First-principles data

Calculations on Hf₅ZrTi₂N₄ (P1, #1) with r²SCAN yield an a-axis length of 5.247 Å, a lattice constant b of 6.151 Å and a c-axis length of 6.151 Å.
Calculations on RbTe (Pbam, #55) with r²SCAN yield an a-axis length of 5.894 Å, a lattice constant b of 11.19 Å and a c-axis length of 4.887 Å. Experiment gives it a = 11.151, b = 5.854, c = 4.821 Å (Rietveld refinement of powder diffraction data, on the paper's own axes).